DFT results

With r2SCAN, we obtain for HfO4Sn (Pmn2_1) (+2% axial strain in the [001] direction) a theoretical VBM–CBM gap of 3.02 eV. With BEEF-vdW, we obtain for IrV7 (Im-3m) a theoretical VBM–CBM gap of 0.00 eV. Calculations on scheelite-type BaMoO4 (-3% axial strain in the [100] direction) with HSE06 yield a theoretical VBM–CBM gap of 5.69 eV. In the lab, BaMoO4 (I41/a) shows an optical gap of 4.43 eV (at an unstated temperature, by optical absorption, on a single crystal). Calculations on AsScSeTe2 (R-3m) (in the ScSbSeTe2 lattice) with r²SCAN+D3(BJ) yield a theoretical VBM–CBM gap of 0.36 eV. With HISS, we obtain for Al9NiRu2Ti4 (P4mm) (+3% axial strain in the [001] direction) a theoretical VBM–CBM gap of 0.00 eV. With PBEsol, we obtain for SnTe (Pnma) (remark: doubtful: the gap is so narrow that the bands may be crossed or inverted) a theoretical VBM–CBM gap of 0.10 eV. Experimentally, SnTe (Fm-3m) has a band gap of 0.18 eV. With PBEsol, we obtain for Co6NiRu (Pmm2) a theoretical VBM–CBM gap of 0.00 eV. With HSE06, we obtain for As4Hf2Ni4Zr (I-42m) a theoretical VBM–CBM gap of 0.84 eV.